Simulation summary

SrBiSbO6(11-20) surface in P312 (10.9 Å film) was studied in HSE06@PBE, where its calculated band gap equals 2.77 eV. Within DFT (PBEsol), Cu3AgO2 in R-3m is found to have a transverse speed of sound in a polycrystal of 1.266 km/s and an elastic Debye temperature of 178.9 K. Within optB88-vdW, ferroelectric LN(11-20) surface (10.3 Å film) is found to have an ionization potential of 7.22 eV. A neutral vacancy on the Zr sublattice (VZr) in ZrTiH2 in Pmmm (32-atom cell) was studied in r2SCAN+D3(BJ), where its density of states within about 0.4 eV of the Fermi level equals 0.554 states/eV per atom. α-NbPd3(100) surface (3.9 Å film) was studied in DFT (PBEsol), where its surface energy equals 2.33 J/m2. GaAlO3 in R32 was studied in HSE06@PBE, where its calculated band gap equals 5.91 eV. Experiment gives GaAlO3 (alloy, R-3c) a band gap of 6.45 eV (film, XPS energy-loss onset). K2Pb2PSb(11-20) surface in P3m1 (4.4 Å film) was studied in MACE-MPA-0 (machine-learned potential), where its surface energy equals 0.29 J/m2. ε-tantalum mononitride(10-10) surface in P-62m (16.5 Å film) was studied in DFT (PBEsol), where its density of states within about 0.2 eV of the Fermi level equals 0.238 states/eV per atom. Within PBE0@PBE, rock salt rubidium bromide(110) surface (12.4 Å film) is found to have a calculated band gap of 5.58 eV. Experiment gives bulk RbBr (rocksalt, Fm-3m) a band gap of 7.4 eV. Sn3ZnO4 in Pmm2 was studied in r2SCAN+D3(BJ), where its hole mass (harmonic mean over directions) equals 0.531 m_e. ferrous sulfide (FeS) in Pnma was studied in WC, where its calculated band gap equals 0.00 eV. Experiment gives FeS (hexagonal troilite, P-62c) a band gap of 0.04 eV. GaAlP2(110) surface in I-42d (9.6 Å film) was studied in HSE06@PBE, where its electron affinity equals 4.32 eV. Within optB86b-vdW, CoCu(11-20) surface in P-6m2 (5.0 Å film) is found to have a work function of 4.64 eV. K2AgInBr6 in Fm-3m was studied in r2SCAN meta-GGA, where its volume equals 32.7 Å³/atom. A neutral vacancy on the C sublattice (VC) in alpha-niobium subcarbide in Pnma (24-atom cell, C-rich) was studied in DFT (PBE) (remark: doubtful: it includes the strain energy of another functional's geometry), where its formation energy equals 2.68 eV. Li3PSeS3 in Cm was studied in PBE+D4, where its volume equals 19.8 Å³/atom. Within DFT (PBEsol), a neutral Te antisite on the Mo site (TeMo) (site 4 of 4) in Mo4Se7Te in P3m1 (48-atom cell) is found to have a net spin moment of the cell of 0.001 μB and a largest spin moment on one atom of 0.000 μB. MgZnO2 in Pmma was studied in PBE+D3(BJ), where its lattice constant a equals 4.316 Å, its lattice constant b equals 3.489 Å and its lattice constant c equals 6.006 Å. The (11-20) surface of HgZnSe2 in P3m1 (8.3 Å film) was studied in DFT (PBEsol), where its surface energy equals 0.19 J/m2. A neutral vacancy on the Ti sublattice (VTi) (site 1 of 2) in LiTi3S6 in P-3m1 (30-atom cell) was studied in AM05, where its density of states within about 0.4 eV of the Fermi level equals 0.556 states/eV per atom. Within DFT-LDA, a neutral vacancy on the Ga sublattice (VGa) (site 2 of 3) in InGaN2 in Cm (36-atom cell, from the pure elements) (remark: doubtful: it includes the strain energy of another functional's geometry) is found to have a formation energy of 7.59 eV. Within HSE06 hybrid DFT, Ge2SeS in Pmc21 (remark: doubtful: it includes the strain energy of another functional's geometry) is found to have an energy of mixing from GeSe and GeS in the Pnma structure of 7.524 meV/atom. FeB-type zirconium monogermanide was studied in DFT-LDA, where its formation energy equals -0.90 eV/atom. N replacing Se (NSe) (site 1 of 3) in WMoSSe3 in P3m1 (1 in 12) was studied in GFN1-xTB (tight binding) (remark: doubtful: it relaxed to a cell whose proportions differ from the given one's by over 8%), where its calculated gap between filled and empty levels equals 0.000 eV.